| Compound | Symmetry | System | Method | Result | experiment |
|---|---|---|---|---|---|
| Mg1 Na1 Sb1 | P4/nmm, #129 | substitutional Si impurity at the Sb site, site fraction 1/16 | PET-OMat-S (machine-learned potential) | ΔE_sub 1.59 eV | - |
| RuB2 | Pmmn | - | MACE-MPA-0 (machine-learned potential) | atomic volume 8.9 Å3/atom | volume = 8.97 Å³/atom (diffraction) |